{"compound": "monoclinic Sb4Se4I3Cl", "space_group": "#8", "method": "PET-OMat-S+D3(BJ) (machine-learned potential)", "remark": "without LO-TO splitting", "top zone-centre optical mode [cm-1]": 209}
{"compound": "Mg4GeTe3S2", "space_group": "Cm", "method": "MACE-MPA-0 (machine-learned potential)", "remark": "without LO-TO splitting", "top zone-centre optical mode [cm-1]": 261}
{"compound": "Rh4ZnGe2", "space_group": "P4/mmm", "method": "DFT (PBEsol)", "remark": "without LO-TO splitting", "top zone-centre optical mode [cm-1]": 277}
{"compound": "cubic TaAlO4", "space_group": "#216", "system": "at the lattice parameters of GaTaO4", "method": "DFT (PBEsol)", "remark": "without LO-TO splitting", "top zone-centre optical mode [cm-1]": 972}
{"compound": "tetragonal AlHg2AuS4", "space_group": "#121", "system": "at the lattice parameters of AgHg2AlS4", "method": "DFT (r2SCAN)", "remark": "without LO-TO splitting", "top zone-centre optical mode [cm-1]": 412}
{"compound": "trigonal CoBaAsO6", "space_group": "#149", "system": "at the lattice parameters of BaRhAsO6", "method": "hybrid DFT (HSE06)", "remark": "without LO-TO splitting", "top zone-centre optical mode [cm-1]": 706}
{"compound": "1T-NbSe2", "system": "[11-20]–[0001] shear strain: +5.4%", "method": "BEEF-vdW", "remark": "without LO-TO splitting", "top zone-centre optical mode [cm-1]": 297}
{"compound": "tetragonal ZnNa2SiSe4", "space_group": "#121", "method": "r2SCAN+D3(BJ)", "remark": "without LO-TO splitting", "top zone-centre optical mode [cm-1]": 421}
{"compound": "orthorhombic Ga3NiLa4", "space_group": "#25", "method": "DFT (PBEsol)", "remark": "without LO-TO splitting", "top zone-centre optical mode [cm-1]": 210}
{"compound": "rhombohedral NbLu6O12", "space_group": "#148", "method": "MACE-MPA-0 (machine-learned potential)", "remark": "without LO-TO splitting", "top zone-centre optical mode [cm-1]": 720}
{"compound": "tetragonal Cu2Ni", "space_group": "#139", "method": "AM05", "remark": "without LO-TO splitting", "top zone-centre optical mode [cm-1]": 260}
{"compound": "tetragonal In3Ru", "space_group": "#136", "method": "DFT (r2SCAN)", "remark": "without LO-TO splitting", "top zone-centre optical mode [cm-1]": 246}
{"compound": "trigonal Cd2ZnSe3", "space_group": "#156", "system": "-3% [0001] uniaxial strain", "method": "PET-OMAD-S (machine-learned potential)", "remark": "without LO-TO splitting", "top zone-centre optical mode [cm-1]": 232}
{"compound": "tetragonal TiZr2HfO8", "space_group": "#121", "system": "ε_biax = -1% in the (001) plane", "method": "DFT (r2SCAN)", "remark": "without LO-TO splitting", "top zone-centre optical mode [cm-1]": 766}
{"compound": "hcp Rh", "space_group": "P63/mmc", "method": "DFT (LDA)", "remark": "without LO-TO splitting", "top zone-centre optical mode [cm-1]": 260}
{"compound": "monoclinic GaAlIn2PAs3", "space_group": "#8", "method": "hybrid DFT (HSE06)", "remark": "without LO-TO splitting", "top zone-centre optical mode [cm-1]": 389}
{"compound": "tetragonal GaCd2CuTe4", "space_group": "#121", "method": "hybrid DFT (HSE06)", "remark": "without LO-TO splitting", "top zone-centre optical mode [cm-1]": 195}
{"compound": "hexagonal PdLi5", "space_group": "#189", "system": "at the lattice parameters of Mg5Pd", "method": "PET-MAD-S 1.6 (machine-learned potential)", "remark": "without LO-TO splitting", "top zone-centre optical mode [cm-1]": 382}
{"compound": "rhombohedral Al2In3AsSb4", "space_group": "#160", "system": "ε_biax = -1.5% in the (0001) plane", "method": "DFT (PBEsol)", "remark": "without LO-TO splitting", "top zone-centre optical mode [cm-1]": 349}
{"compound": "gamma-GaSe", "system": "-0.8% [11-20] uniaxial strain", "method": "r2SCAN+D3(BJ)", "remark": "without LO-TO splitting", "top zone-centre optical mode [cm-1]": 312, "lab value": "unstrained GaSe (γ, R3m): highest zone-centre phonon = 307.4 cm⁻¹ (single crystal, 298 K, A1 mode, Raman scattering)"}
{"compound": "rhombohedral ZrYAs2", "space_group": "#166", "method": "optB88-vdW", "remark": "without LO-TO splitting", "top zone-centre optical mode [cm-1]": 228}
{"compound": "scheelite-type BaWO4", "space_group": "I41/a", "system": "at 3 GPa", "method": "DFT (r2SCAN)", "remark": "without LO-TO splitting", "top zone-centre optical mode [cm-1]": 947, "lab value": "BaWO4 (scheelite, I41/a) at ambient pressure: highest zone-centre phonon = 926 cm⁻¹ (single crystal, 300 K, Raman scattering)"}
{"compound": "orthorhombic ZnSr2O3", "space_group": "#71", "method": "DFT (LDA)", "remark": "without LO-TO splitting", "top zone-centre optical mode [cm-1]": 569}
{"compound": "monoclinic WTa2", "space_group": "#12", "method": "PET-OMat-S (machine-learned potential)", "remark": "without LO-TO splitting", "top zone-centre optical mode [cm-1]": 172}